{"formula": "monoclinic calcium cobalt iridium oxide Ca3CoIrO6", "sg": "C2/c", "xc": "PBE+U", "mean atomic volume [Å³ per atom]": 12.4}
{"formula": "Au", "sg": "I4/mmm", "xc": "LDA", "mean atomic volume [Å³ per atom]": 16.7, "experiment": "Au (Fm-3m): volume = 16.88 Å³/atom (293 K, diffraction)"}
{"formula": "hexagonal close-packed titanium", "case": "+0.75% uniaxial deformation along [0001]", "xc": "PBEsol", "mean atomic volume [Å³ per atom]": 16.8, "experiment": "unstrained Ti (P63/mmc): volume = 17.66 Å³/atom (diffraction)"}
{"formula": "trigonal cobalt nickel germanide Co2NiGe6", "sg": "P-3m1", "xc": "PBE", "mean atomic volume [Å³ per atom]": 15.4}
{"formula": "CsRbMg2F6", "sg": "P-6m2", "xc": "PBE", "mean atomic volume [Å³ per atom]": 18.0}
{"formula": "Ga3Sb3Se4Te5", "sg": "Cm", "xc": "PBE+D3(BJ)", "mean atomic volume [Å³ per atom]": 26.6}
{"formula": "orthorhombic ZrC2O6", "sg": "C222", "xc": "PBE", "mean atomic volume [Å³ per atom]": 12.7}
{"formula": "trigonal magnesium tin nitride", "sg": "P3m1", "case": "(11-20)-plane biaxial strain: +1.6%", "xc": "MACE-MPA-0 (machine-learned potential)", "mean atomic volume [Å³ per atom]": 14.8}
{"formula": "fcc lithium", "xc": "PET-MAD-S 1.6 (machine-learned potential)", "mean atomic volume [Å³ per atom]": 21.0, "experiment": "volume = 21.35 Å³/atom (diffraction)"}
{"formula": "tetragonal barium titanium tantalum oxide Ba2TiTaO6", "sg": "P4/mmm", "case": "(100)-plane biaxial strain: -2%", "xc": "PBE", "mean atomic volume [Å³ per atom]": 13.1}
{"formula": "rhombohedral Zn7S5Se2", "sg": "R3m", "xc": "Stillinger-Weber (force field)", "mean atomic volume [Å³ per atom]": 20.7}
{"formula": "rhombohedral Li16Nb2N8O", "sg": "R-3", "case": "(0001)-plane biaxial strain: +1.6%", "xc": "PBE", "mean atomic volume [Å³ per atom]": 9.9}
{"formula": "trigonal zinc cadmium selenide ZnCdSe2", "sg": "P3m1", "case": "(0001)-plane biaxial strain: +3.6%", "xc": "PBE", "mean atomic volume [Å³ per atom]": 27.8}
{"formula": "monoclinic Ga2PAs", "sg": "Cm", "xc": "PBE+D3(BJ)", "mean atomic volume [Å³ per atom]": 21.6}
{"formula": "trigonal GaAlNP", "sg": "P3m1", "xc": "PBEsol", "mean atomic volume [Å³ per atom]": 15.0}
{"formula": "orthorhombic W2GeSi3", "sg": "Amm2", "case": "(100)-plane biaxial strain: -1.5%", "xc": "PBEsol", "mean atomic volume [Å³ per atom]": 13.4}
{"formula": "cubic La-Al compound La3Al", "sg": "Pm-3m", "xc": "PBEsol", "mean atomic volume [Å³ per atom]": 29.2}
{"formula": "monoclinic GaAl3B2As6", "sg": "Cm", "case": "(001)-plane biaxial strain: -0.5%", "xc": "PET-OMat-S (machine-learned potential)", "mean atomic volume [Å³ per atom]": 20.0}
{"formula": "rhombohedral Zr5CO4", "sg": "R-3m", "case": "P = 6 GPa", "xc": "PBEsol", "mean atomic volume [Å³ per atom]": 11.6}
{"formula": "Cd2SnGeO6", "sg": "R3", "xc": "PBE", "mean atomic volume [Å³ per atom]": 11.8}
{"formula": "trigonal NbSi3C2Ge2", "sg": "P3m1", "xc": "rev-vdW-DF2", "mean atomic volume [Å³ per atom]": 15.0}
{"formula": "Si4Ge3Sn", "sg": "Pm", "case": "-1.5% biaxial strain in the (100) plane", "xc": "GFN1-xTB (tight binding)", "mean atomic volume [Å³ per atom]": 23.2}
{"formula": "Pt2SSe3", "sg": "Cm", "case": "+1.6% biaxial strain in the (100) plane", "xc": "PBE+D3(BJ)", "mean atomic volume [Å³ per atom]": 19.3}
{"formula": "monoclinic Ta-W-Ag compound Ta3W4Ag", "sg": "Pm", "case": "+0.5% uniaxial deformation along [010]", "xc": "SevenNet-0 (machine-learned potential)", "mean atomic volume [Å³ per atom]": 17.0}
{"formula": "orthorhombic mercury thiogallate", "sg": "Ama2", "case": "(001)-plane biaxial strain: +2.4%", "xc": "PET-OMAD-S (machine-learned potential)", "mean atomic volume [Å³ per atom]": 22.8, "experiment": "unstrained HgGa2S4 (I-4): volume = 22.21 Å³/atom (diffraction)"}
{"formula": "cubic Ru-Cu-Al compound RuCuAl", "sg": "F-43m", "case": "(111)-plane biaxial strain: +3%", "xc": "vdW-DF2", "mean atomic volume [Å³ per atom]": 16.8}
{"formula": "fluorite-type silica", "sg": "Fm-3m", "xc": "rVV10", "mean atomic volume [Å³ per atom]": 8.1, "experiment": "SiO2 (P3121): volume = 12.56 Å³/atom (diffraction)"}
{"formula": "hexagonal WSiC2", "sg": "P63mc", "xc": "PBE", "mean atomic volume [Å³ per atom]": 11.8}
{"formula": "monoclinic In4AlGa3P6As2", "sg": "Pm", "case": "(001)-plane biaxial strain: -1.6%", "xc": "PBE", "mean atomic volume [Å³ per atom]": 23.7}
{"formula": "orthorhombic palladium niobium selenide Pd3Nb2Se8", "sg": "Pbam", "xc": "PBE", "mean atomic volume [Å³ per atom]": 24.3}
{"formula": "L12 TiZn3", "xc": "LDA", "mean atomic volume [Å³ per atom]": 13.9, "experiment": "volume = 15.20 Å³/atom (diffraction)"}
{"formula": "hexagonal tin nitride", "sg": "P63", "xc": "PET-OMAD-S (machine-learned potential)", "mean atomic volume [Å³ per atom]": 16.6}